compound  symmetry  functional  result  measured
LuTa₃O₉  No. 62  r²SCAN  energy above hull (E_hull) 21 meV per atom; cohesive energy (E_coh) 7.41 eV/atom; crystallographic density Dx 9.61 g/cc; DFT+SOC formation energy -3.264 eV/atom  -
Hf₂RuAu  No. 123  r²SCAN  mean atomic volume 18.2 Å³/atom  -
K4SrNp3O12  Im-3m  r²SCAN  dNN(Np–O) 1.91 Å; dNN(Sr–O) 2.41 Å; dNN(K–O) 3.05 Å  -
SrFeF6  P-1  r2SCAN+U  formation energy -2.95 eV/atom  -
K3AsS3  P213  r2SCAN+rVV10  B0 20 GPa  -
Ca₆Zn₅Al  No. 65  r²SCAN  λ_dip (reflectance) 650 nm; reflectivity at the bottom of the spectral dip 45 %  -
BiSI  P21/m  r2SCAN+rVV10  mean atomic volume 34.8 Å³/atom  BiSI (Pnma): volume = 29.62 Å³/atom (diffraction)
HoAsS  No. 62  r²SCAN  modulus of the sulfur nuclear quadrupole coupling e²Qq/h 4.37 MHz; highest nuclear quadrupole resonance frequency of sulfur 2.19 MHz  -
Sm₂Bi₂Ti₃O₁₂  No. 139  r²SCAN  crystallographic density Dx 7.45 g/cc  -
C₂₄H₈O₆  No. 14  HSE06  calculated direct band gap 1.59 eV; calculated energy gap including spin-orbit interaction 1.59 eV  -
CrFe₂  No. 164  r²SCAN  avg. Im ε_inter for λ from 800 to 2500 nm 41  -
Ba₂MgAu₄Sb₃  No. 115  r2SCAN+rVV10  average Bader volume per Ba atom 26.7 Å^3; average Bader volume per Mg atom 8.0 Å^3; average Bader volume per Au atom 28.7 Å^3; average Bader volume per Sb atom 26.7 Å^3  -